Calculated properties

cubic BaO3Sn by PBEsol -> isotropic Poisson ratio (VRH) 0.234, isotropic aggregate VP 6.246 km s⁻¹, transverse acoustic velocity vT in polycrystalline form 3.682 km s⁻¹, θD from elastic constants 502.3 K; vs lab value: Poisson's ratio 0.221 (polycrystal, 95% dense, ultrasonic pulse-echo), longitudinal speed of sound 6150 m/s, or 6.15 km/s (cubic, single crystal, 298 K, flux-grown), transverse speed of sound 3814 m/s (cubic, ceramic, about 95% dense, ultrasonic pulse-echo), Debye temperature 522 K (ceramic, from elastic constants, 95% dense, ultrasonic pulse-echo)
Mo4SSeTe6, nanosheet by r2SCAN -> DOS near EF (about ±0.2 eV) 0.282 states/eV per atom
MoSTe (P-3m1), -0.8% biaxial strain in the (0001) plane by SevenNet-l3i5+D3(BJ) (machine-learned potential) -> E(ε) − E(0) 1.263 meV per atom, average in-plane stress (tensile positive) -1.237 GPa
cristobalite-like BO4P, -1.5% uniaxial strain along [110], other dimensions held by HSE06 -> theoretical band gap 9.28 eV
bcc Tl by PBE (remark: doubtful) -> DOS near EF (about ±0.2 eV) 0.481 states/eV per atom
ordered Mg0.75Zn0.25O (P3m1, no. 156), +3% biaxial strain in the (11-20) plane by rigid-ion Morse (force field) -> E(ε) − E(0) 9.439 meV per atom, average in-plane stress (tensile positive) 4.520 GPa
PdTe2 (P-3m1), at 3 GPa by PBEsol -> DOS near EF (about ±0.2 eV) 0.480 states/eV per atom
HfS2Se2Sn (P3m1, no. 156), -1.5% biaxial strain in the (0001) plane by GLLB-SC -> harmonic mean of the directional hole effective masses 0.405 m_0
rock salt OZn (Fm-3m, no. 225) by PBE+D3(BJ) -> formation energy per atom -1.32 eV per atom; vs lab value: OZn (wurtzite, P63mc): formation enthalpy -83.17 kcal/mol
CaH2O2, nanosheet by r2SCAN -> z_max − z_min of the atomic positions 4.203 Å, lattice parameter a 3.596 Å, average Ca-site bond length (6 nearest neighbors) 2.368 Å
CdMoO6Te (P-42_1m, no. 113), -4.5% biaxial strain in the (001) plane, other dimensions held by rev-vdW-DF2 -> theoretical band gap 2.79 eV; vs lab value: unstrained CdMoO6Te (tetragonal, P-421m): band gap 3.59 eV
γ′-Co3Ti, -3% biaxial strain in the (110) plane, other dimensions held by PBEsol (remark: doubtful) -> E(ε) − E(0) 18.90 meV per atom
spinel CrCuS4Ti (Imma, no. 74), +0.5% biaxial strain in the (100) plane by MACE-MPA-0 (machine-learned potential) -> mean atomic volume 17.9 A^3/atom
berlinite-type GaO4P, +3.6% biaxial strain in the (0001) plane, other dimensions held by HSE06@PBE -> theoretical direct gap Eg,dir 6.790 eV; vs lab value: unstrained GaO4P (P3121): band gap 7.1 eV
MoAg (Cmmm), +2% uniaxial strain along [001] by PBE -> lattice parameter a 3.289 Å, b 4.175 Å, c-axis length 4.838 Å, mass per unit volume 10.19 g/cm3, avg. NN distance rNN 2.658 Å, shortest bond length from Mo to its first coordination sphere 2.658 Å
AlHfN2YZr3 (P3m1, no. 156), at 5 GPa by MACE-MPA-0 (machine-learned potential) -> mean atomic volume 17.2 A^3/atom
ScInO3 (R32) by MACE-MPA-0 (machine-learned potential) -> formation energy per atom -2.68 eV per atom
Ge2SbInS5 (P3m1) by rev-vdW-DF2 -> mass per unit volume 4.585 g/cm3, avg. NN distance rNN 2.652 Å, lattice parameter a 3.852 Å, c-axis length 15.28 Å, average In-site bond length (6 nearest neighbors) 2.689 Å
O6Pb2TiZr (P4/mmm, no. 123), at 12 GPa by PBE -> harmonic mean of the directional hole effective masses 0.428 m_0
C49 TiSi2 (Cmcm), -2% uniaxial strain along [010] by PBE -> mean atomic volume 14.2 A^3/atom; vs lab value: unstrained TiSi2 (Fddd): volume 14.14 Å³/atom (diffraction)
Ge2SbTa (R3m, no. 160), +3% biaxial strain in the (0001) plane, other dimensions held by r2SCAN -> DOS near EF (about ±0.2 eV) 0.573 states/eV per atom, average band velocity magnitude at EF 3.402 10⁵ m/s, E(ε) − E(0) 16.21 meV per atom, average in-plane stress (tensile positive) 3.828 GPa
Br6CaCs2Sn (P4/mmm, no. 123), at 2 GPa by PBE -> lattice parameter a 5.683 Å, c-axis length 11.36 Å, mass per unit volume 4.090 g/cm3, avg. NN distance rNN 3.058 Å, shortest bond length from Sn to its first coordination sphere 2.842 Å, longest center-to-vertex distance in the Sn coordination polyhedron 2.890 Å
InPPt2 (Pmn2_1, no. 31), +2% uniaxial strain along [001] by PBEsol -> longest center-to-vertex distance in the P coordination polyhedron 2.660 Å, average lateral strain -0.808 %
NbTiSi4 (C2/m) by LDA -> theoretical band gap 0.00 eV